Simulation summary

Measurements on GaP (F-43m) find a volume of 20.24 Å³/atom (diffraction). According to GFN1-xTB (tight binding), wurtzite GaP has a volume of 22.5 Å³ per atom.

At the DFT-PBE level, PbGa<sub>2</sub>O<sub>4</sub> [Cc] (-1.5% biaxial strain in the (001) plane) shows a lattice constant a of 5.262 Å, a lattice constant b of 9.387 Å, a lattice constant c of 8.813 Å, a density of 6.266 g/cm³, a mean distance to the nearest neighbour of 1.921 Å and a shortest distance from Pb to its first shell of neighbours of 2.310 Å.

According to DFT (r2SCAN), an atomically thin sheet of TiBr<sub>3</sub> (-0.75% uniaxial strain along a shortest lattice vector) has a largest spin moment on one atom of 0.868 μB.

According to DFT-PBEsol, ZrMoCSn [Pmm2] has an energy of formation of 0.69 eV per atom.

When Fe (Im-3m) is measured, the C12 is 135 GPa (bcc), the C44 is 116 GPa (bcc, 250 K), the ordered moment is 2.18 μB (for Fe, spin moment, 3d plus 4s, neutron diffraction), the Poisson's ratio is 0.293 (293 K, soft), the longitudinal speed of sound is 5900 m/s, or 5.9 km/s (298 K) and the transverse speed of sound is 3.24 km/s (polycrystal, 295 K). At the DFT-PBEsol level, bcc Fe [Im-3m] shows an elastic constant C12 of 172.0 GPa, an elastic constant C44 of 124.8 GPa, a largest spin moment on one atom of 2.111 μB, a Poisson's ratio (Hill average) of 0.301, a longitudinal speed of sound in a polycrystal of 6.477 km/s and a transverse speed of sound in a polycrystal of 3.457 km/s.

At the PBE+D3(BJ) level, HfPtS2Se2 [C2/m] shows an energy of formation of -0.90 eV per atom.

At the revTPSS level, AlMoN2 [P-3m1] shows an energy of formation of -0.76 eV per atom.

At the DFT (r2SCAN) level, YLuTa<sub>2</sub>O<sub>8</sub> [P2] (-1.2% biaxial strain in the (010) plane) shows a longest distance from Ta to its first shell of neighbours of 2.201 Å and a strain normal to the (010) plane of 1.240 %.

Experimentally, SrTiO3 (Pm-3m) has a volume of 11.85 Å³/atom (diffraction). According to DFT-PBEsol, SrTiO<sub>3</sub> [P4mm] has a volume of 11.8 Å³ per atom.

Experimentally, Ag2V3S6Te (P-62m) has a volume of 17.74 Å³/atom (293 K, diffraction). At the DFT (LDA) level, Ag<sub>2</sub>V<sub>3</sub>S<sub>6</sub>Te [P-62m] shows a volume of 16.5 Å³ per atom.

According to rev-vdW-DF2, WMo<sub>3</sub>S<sub>3</sub>Se<sub>5</sub> [P3m1] (+2.4% biaxial strain in the (0001) plane) has a computed smallest direct gap of 1.225 eV.

According to HSE06@PBE, Cd<sub>3</sub>Bi<sub>2</sub>S<sub>2</sub>Cl<sub>8</sub> [C2/m] has a computed band gap of 3.74 eV.

At the DFT-PBE level, NbTi3Si4 [Pmmm] shows a volume of 15.0 Å³ per atom.

According to DFT-PBEsol, SiGe [R-3m] (-1.5% biaxial strain in the (11-20) plane) has a lattice constant c of 18.89 Å, a density of 4.022 g/cm³, a mean distance to the nearest neighbour of 2.348 Å, a shortest distance from Si to its first shell of neighbours of 2.322 Å, a longest distance from Si to its first shell of neighbours of 2.389 Å and a strain normal to the (11-20) plane of 0.780 %.

At the PBE+D3(BJ) level, GeSiC<sub>2</sub> [P-6m2] (+1.5% biaxial strain in the (0001) plane, other dimensions held) (remark: without LO-TO splitting) shows a top optical phonon of 866 cm⁻¹.

At the DFT (LDA) level, Bi<sub>2</sub>SbSe<sub>3</sub> [P3m1] shows an energy of formation of -0.23 eV per atom.

At the PET-OMat-S (machine-learned potential) level, ZrGe2SiO8 [C2] shows a volume of 17.9 Å³ per atom.

According to SCAN, PtPdGeSi [Pm] has a density of states within about 0.2 eV of the Fermi level of 0.258 states/eV per atom.

At the DFT-PBEsol level, In<sub>6</sub>P<sub>3</sub>AsSb<sub>2</sub> [Pm] shows a density of 5.301 g/cm³, a mean distance to the nearest neighbour of 2.602 Å, a lattice constant a of 7.504 Å, a lattice constant b of 4.329 Å, a lattice constant c of 10.61 Å and a β of the conventional cell of 90.11 °.

According to DFT-PBEsol, SnGe<sub>2</sub>Si<sub>5</sub> [P3m1] (+1.6% biaxial strain in the (0001) plane, other dimensions held) has a density of states within about 0.2 eV of the Fermi level of 0.117 states/eV per atom.

According to PBE0, ScGe<sub>2</sub>SbS<sub>5</sub> [P3m1] has a computed band gap of 1.66 eV.

According to DFT (r2SCAN), LaCd<sub>2</sub> [P6/mmm] has a computed band gap of 0.00 eV.

According to PBEsol+D3(BJ), Ga<sub>6</sub>Al<sub>2</sub>TeSe<sub>7</sub> [P3m1] (remark: doubtful) has a mean electron mass of 0.42 electron masses.

According to PBE+U, Ca4RuMnO8 [P4/mmm] has a largest spin moment on one atom of 3.300 μB.